IrO2 (space group P42/mnm), at 12 GPa
functional: PET-OMAD-S (machine-learned potential)
remark: without LO-TO splitting
highest Γ-point phonon frequency: 840 cm⁻¹
experiment: IrO2 (rutile, P42/mnm) at ambient pressure: highest zone-centre phonon = 752 cm⁻¹ (Raman scattering)

Cd2ZnTe3 (space group I-4m2)
functional: DFT (PBE)
remark: without LO-TO splitting
highest Γ-point phonon frequency: 169 cm⁻¹

w-boron nitride
functional: PET-OMAD-S (machine-learned potential)
remark: without LO-TO splitting
highest Γ-point phonon frequency: 1132 cm⁻¹
experiment: BN (hexagonal, AA' stacking, P63/mmc): highest zone-centre phonon = 1366 cm⁻¹ (Raman spectroscopy)

rutile-type osmium(IV) oxide, +2% equibiaxial strain in (001)
functional: DFT (r2SCAN)
remark: without LO-TO splitting
highest Γ-point phonon frequency: 673 cm⁻¹
experiment: unstrained OsO2 (rutile, P42/mnm): highest zone-centre phonon = 727 cm⁻¹ (B2g, highest of Raman-active modes only, Raman scattering)